DFT results

crystal  space group  functional  remark  cell volume per atom [Å³/atom]  measured
Pt2SSe3  Pm  HSE06+D3  -  20.3  -
SrMg2Sb2O8  P-3  r²SCAN  -  17.2  -
PtSc6Se2  P-62m  r²SCAN  -  20.2  -
Ni2Cu2PtNb  Imm2  r²SCAN  -  12.5  -
gallium monosulfide  Cm  PET-MAD-S 1.6+D3(BJ) (machine-learned potential)  -  21.3  GaS (P63/mmc): volume 21.57 Å³/atom (diffraction)
InMg2Ba6  Fmmm  PBEsol  -  45.4  -
Co2HfBSi  I4mm  r²SCAN  -  11.5  -
Pd6NbTa  P-6m2  vdW-DF3-opt2  -  15.3  -
SnBe2SiSb2As2  P1  PBEsol0  -  22.6  -
Pd3Cd4  Immm  r²SCAN  -  17.6  -
BaCa4TeSe4  C2/m  r²SCAN  -  29.4  -
Al12Ru  Im-3  PET-OMat-S (machine-learned potential)  -  16.4  -
SnSbSe3  R-3  r2SCAN+rVV10  -  28.5  -
ZnHgBe2S4  Cm  MACE-MPA-0 (machine-learned potential)  -  18.7  -
CuBaGe3  I4mm  r²SCAN  -  21.2  -
Ni3V  P63/mmc  PBEsol  -  10.8  Ni3V (I4/mmm): volume 11.31 Å³/atom (diffraction)
stannite-type HgCu2SiTe4  -  PBEsol  -  27.4  -
Ca2NBr  R-3m  MACE-MPA-0 (machine-learned potential)  -  20.6  -
PdCo5Mn4  P4/mmm  r²SCAN  -  12.0  -
CoCaLiH6  F-43m  PBEsol  -  8.3  -
Co10VTa5  Immm  PET-OMat-S (machine-learned potential)  -  12.9  -
TiAl  Pmma  EAM (force field)  -  16.6  -
CdSiSbAs  I212121  PBEsol  -  26.7  -
Al4NPAs2  I-42m  PBEsol  -  18.4  -
Al3Cu2Ni2  I4mm  r²SCAN  -  12.1  -
Ni3Co2  I4/mmm  PBEsol  doubtful: it relaxed to a cell whose proportions differ from the given one's by over 8%  10.4  -
ZnMgHgBe3Te6  Cm  r²SCAN  -  27.4  -
Ir6Te3S  R3  PET-OMAD-S (machine-learned potential)  -  18.9  -
ZnMg2O3  Cmc21  HSE06  -  11.9  -
Pb4ZrHf3Mg8  I4/mmm  PBEsol  -  21.4  -
Cu2Ag5  C2/m  EAM (force field)  -  15.6  -
Zr8MoWGe6  I-42m  r2SCAN+rVV10  -  18.3  -